- SnC<sub>14</sub>Si (space group R3m, #160): r²SCAN calculated band gap 0.00 eV
- ZrSe3 (space group Cmcm), on the lattice of TiSe3: HSE06+D3(BJ) calculated band gap 0.00 eV [experiment: unstrained ZrSe3 (ZrSe3 type, P21/m): optical gap = 1.2 eV (optical absorption)]
- Fe3Ge (space group Fm-3m): HLE17 calculated band gap 0.00 eV
- Cs<sub>2</sub>PdS<sub>2</sub> (space group Cmc2<sub>1</sub>, #36), -3.6% biaxial strain in the (100) plane: HSE06 calculated band gap 2.21 eV
- YPdSb<sub>2</sub> (space group P4/nmm, #129): HSE06 calculated band gap 0.00 eV
- TiCr<sub>2</sub>Co<sub>9</sub> (space group P4/mmm, #123): r²SCAN calculated band gap 0.00 eV
- MnNiSn4 (space group P4/mmm): PBEsol+DMFT (remark: not the ground state) calculated band gap 0.00 eV
- TiS<sub>3</sub> (titanium trisulfide) (space group P2<sub>1</sub>/m, #11): LDA (VWN) (remark: doubtful: the gap is so narrow that the bands may be crossed or inverted) calculated band gap 0.10 eV [experiment: optical gap = 1.0 eV (rounded literature value)]
- hexagonal zirconium monoxide (space group P-62m, #189), +1.5% biaxial strain in the (0001) plane, other dimensions held: r²SCAN calculated band gap 0.00 eV
- 3R-tungsten disulfide (space group R3m, #160), +1.5% uniaxial strain along [1-100], other dimensions held: M06-2X calculated band gap 3.59 eV [experiment: unstrained WS2 (3R, R3m): optical gap = 2.07 eV]
- orthoenstatite-type magnesium metagermanate, -2.25% biaxial strain in the (001) plane: r²SCAN+D3(BJ)-ATM calculated band gap 3.99 eV [experiment: unstrained MgGeO3 (Pbca): optical gap = 5.68 eV (polycrystal, 295 K, diffuse reflectance)]
- tongbaite (chrome carbide), at 4.5 GPa: LDA calculated band gap 0.00 eV [experiment: Cr3C2 (Pnma) at ambient pressure: band gap = 0 eV (metallic, no gap)]